Calculated properties

β-GaSe (P63/mmc) by LDA → computed largest gap near E_F 0.722 eV, computed E_gap (HOMO-LUMO) 0.722 eV [measured: band gap = 2.01 eV (295 K, photoluminescence peak)]